DFT results

DFT-HSE06 gives trigonal In$_5$AlP$_4$As$_2$ (P3m1) (remark: doubtful: it includes the strain energy of another functional's geometry) an energy of formation of -0.38 eV per atom.
SCAN predicts that Ti2Pd2InGa (P-6m2) (remark: doubtful: it includes the strain energy of another functional's geometry) has an energy of formation of -0.63 eV per atom.
DFT-PBEsol predicts that trigonal Sn$_2$GeSi (P3m1) has an energy of formation of 0.18 eV per atom.
DFT-r2SCAN predicts that monoclinic In$_2$SnGeTe$_4$ (P2/m) has an energy of formation of -0.24 eV per atom.
DFT-r2SCAN gives rhombohedral Ta$_2$PtAg$_3$ (R$\bar{3}$m) an energy of formation of 0.45 eV per atom.
MACE-MPA-0 (machine-learned potential) predicts that tetragonal Cu$_3$GeS$_4$ (I$\bar{4}$2m) has an energy of formation of -0.35 eV per atom.
DFT-PBEsol gives orthorhombic ZnYGaSn (Pmmm) an energy of formation of -0.50 eV per atom.
AM05 predicts that tetragonal BaAgAu$_2$Ga (I$\bar{4}$m2) has an energy of formation of -0.40 eV per atom.
MS1 gives B2 PdAl an energy of formation of -1.01 eV per atom. Experimentally, PdAl (phase not stated) has a formation enthalpy of -185 kJ/mol.
DFT-PBEsol predicts that pyrite-type palladium diselenide has an energy of formation of -0.30 eV per atom.
DFT-HSE06 predicts that orthorhombic InB$_3$Sb$_2$As$_2$ (Amm2) has an energy of formation of 0.37 eV per atom.
DFT-r2SCAN gives monoclinic Ca$_4$P$_2$ClBr (P2/m) an energy of formation of -1.89 eV per atom.
PET-MAD-S 1.6 (machine-learned potential) predicts that HfZr3Nb2N6 (P-6m2) has an energy of formation of -1.76 eV per atom.
DFT-HSE06 predicts that trigonal VHfWC$_3$ (P$\bar{3}$m1) (remark: doubtful: it includes the strain energy of another functional's geometry) has an energy of formation of -0.43 eV per atom.
MS-PBEl predicts that hexagonal CaRh$_3$SiGe (P$\bar{6}$m2) has an energy of formation of -0.83 eV per atom.
DFT-r2SCAN gives tetragonal strontium molybdate(VI) (P4/nbm) an energy of formation of -2.77 eV per atom. Experimentally, SrMoO4 (I41/a) has a formation enthalpy of -1561.1 kJ/mol (298 K).
SOGGA predicts that trigonal ScAuS$_2$ (P3m1) (remark: doubtful: it includes the strain energy of another functional's geometry) has an energy of formation of -1.03 eV per atom.
MACE-MPA-0 (machine-learned potential) gives trigonal Pb$_2$Zn$_2$S$_3$Te (P3m1) an energy of formation of -0.45 eV per atom.
DFT-PBEsol predicts that hexagonal Au$_2$Al (P$\bar{6}$2m) has an energy of formation of -0.29 eV per atom. In the lab, Au2Al (γ) shows a formation enthalpy of -104.7 kJ/mol, or -0.3617 eV/atom.
TM predicts that TiAl (Pmma) has an energy of formation of -0.38 eV per atom. Experiment gives TiAl (P4/mmm) a formation enthalpy of -80.2 kJ/mol.
DFT-HSE06 predicts that cubic Pt$_6$MgAl (Fm$\bar{3}$m) has an energy of formation of -0.77 eV per atom.
DFT-r2SCAN predicts that orthorhombic AgCu$_2$Bi (Pmmn) has an energy of formation of 0.21 eV per atom.
PET-MAD-S 1.6 (machine-learned potential) gives Sc2HfRu3Si3 (Amm2) an energy of formation of -0.99 eV per atom.
DFT-PBEsol predicts that In4AlSb5 (R3m) has an energy of formation of -0.07 eV per atom.